Within r²SCAN, a substitutional S impurity at the Cl site in rhombohedral rubidium niobium chloride (RbNbCl6) (R-3m) (substitution level 1/24) is found to have a net spin magnetisation per cell of 1.001 Bohr magnetons and a largest local magnetic moment (spin contribution) of 0.498 Bohr magnetons. Ge substituting for C in V2AlC MAX phase (P63/mmc) (1 in 8) was studied in DFT-LDA, where its electronic density of states near the Fermi level (within about 0.4 eV) equals 0.622 states/eV per atom. A substitutional Se impurity at the As site (next to 4 In) in orthorhombic In3AlAs2Sb2 (Pmm2) (substitution level 1/8) was studied in HSE (remark: doubtful: it includes the strain energy of another functional's geometry), where its substitutional energy equals 0.29 eV. Within GGA-PBEsol, a substitutional S impurity at the C site (site 4 of 4) in triclinic titanium tantalum niobium carbide (Ti4Ta3NbC8) (P-1) (substitution level 1/16) is found to have an electronic density of states near the Fermi level (within about 0.4 eV) of 0.329 states/eV per atom. A substitutional Be impurity at the Zn site in ilmenite-type ZnTiO3 (substitution level 1/8) was studied in BEEF-vdW, where its calculated max. energy gap near EF equals 3.017 eV and its calculated HOMO-LUMO energy gap ΔEHL equals 3.017 eV. Experiment gives undoped ZnTiO3 (R-3) a band gap of 3.1 eV. A neutral Te-on-Se antisite in Mo2S2SeTe (R3m) (24-atom cell, from the pure elements) was studied in revTPSS (remark: doubtful: it includes the strain energy of another functional's geometry), where its E_f equals 0.62 eV. Within PET-OMat-S (machine-learned potential), a substitutional Ta impurity at the Ni site in beta-NiAl (substitution level 1/16) is found to have a substitutional energy of 2.65 eV. Within GGA-PBEsol, the (010) facet of monoclinic titanium selenide (Ti2Se3) (P21/m) (5.3 Å thin film) is found to have an electronic density of states near the Fermi level (within about 0.2 eV) of 0.683 states/eV per atom. A 2D slab of rhombohedral calcium bismuth oxide (CaBi2O4) (R-3m) (thickness 1 layer) was studied in r²SCAN+rVV10, where its formation enthalpy equals -1.82 eV/atom. Within rev-vdW-DF2, tetragonal intermetallic Nb5W3 (P4/mmm) is found to have an electronic density of states near the Fermi level (within about 0.2 eV) of 0.809 states/eV per atom. Within BEEF-vdW, the (10-10) facet of hexagonal intermetallic NbNi2 (P63/mmc) (8.2 Å thin film) is found to have an electronic density of states near the Fermi level (within about 0.2 eV) of 1.379 states/eV per atom. Within vdW-DF2, the (10-10) facet of rhombohedral intermetallic Pd5Ni (R32) (5.4 Å thin film) is found to have an electronic density of states near the Fermi level (within about 0.2 eV) of 1.806 states/eV per atom, an electron spin polarization in an energy window around EF of -60.60 % and a largest local magnetic moment (spin contribution) of 1.080 Bohr magnetons. The (110) surface of IrRh3 (Pmmm) (4.4 Å film) was studied in SOGGA (remark: doubtful), where its electronic density of states near the Fermi level (within about 0.2 eV) equals 1.654 states/eV per atom. orthorhombic scandium zinc silicide (Sc6Zn5Si) (Cmmm) was studied in r²SCAN, where its electronic density of states near the Fermi level (within about 0.4 eV) equals 0.637 states/eV per atom. A neutral missing Ga atom in orthorhombic yttrium gallium aluminum nitride (YGa2AlN4) (Pmm2) (32-atom supercell) was studied in r²SCAN, where its net spin magnetisation per cell equals 3 Bohr magnetons and its largest local magnetic moment (spin contribution) equals 0.654 Bohr magnetons. A (100) film of Ag3Sn (about 9 Å thick ({11-20} on the underlying hexagonal axes), with Pd for the outermost Ag) was studied in r²SCAN (remark: doubtful), where its electronic density of states near the Fermi level (within about 0.2 eV) equals 0.361 states/eV per atom. CoZnSn (Ama2) was studied in GGA-PBEsol, where its V/N equals 16.5 Å^3/atom. The (11-20) facet of hexagonal intermetallic SrHgPb (P63mc) (7.5 Å thin film) was studied in r²SCAN, where its ionization potential (IP) equals 3.79 eV. A neutral missing Ca atom (next to 6 Cu and 6 P) in trigonal calcium copper zinc phosphide (Ca3Cu2Zn2P4) (P-3m1) (33-site supercell, all Δμ = 0 relative to the elemental phases) was studied in HSE (remark: doubtful: it includes the strain energy of another functional's geometry), where its E_f equals 4.03 eV. Within r²SCAN, BaGaTaO5 (C2/c) is found to have a formation enthalpy of -2.91 eV/atom. The (010) surface of Sc2BiSbO8 (Cmmm) (3.5 Å film) was studied in r²SCAN, where its calculated minimum direct energy gap equals 1.508 eV. monoclinic AlIn4GaP4As2 (Cm) was studied in DFT-LDA, where its calculated band-gap energy equals 0.47 eV. A neutral H interstitial in tetragonal intermetallic Nb8Pd (I4/mmm) (27-atom simulation cell, Pd-rich chemical potentials) was studied in r²SCAN, where its E_f equals -0.34 eV. tetragonal calcium bismuth oxide (Ca4Bi2O) (I4/mmm) was studied in r²SCAN, where its unit cell dimension a equals 4.734 Å and its lattice parameter c equals 16.52 Å. Experimentally, Ca4Bi2O (I4/mmm) has a = 4.719 Å.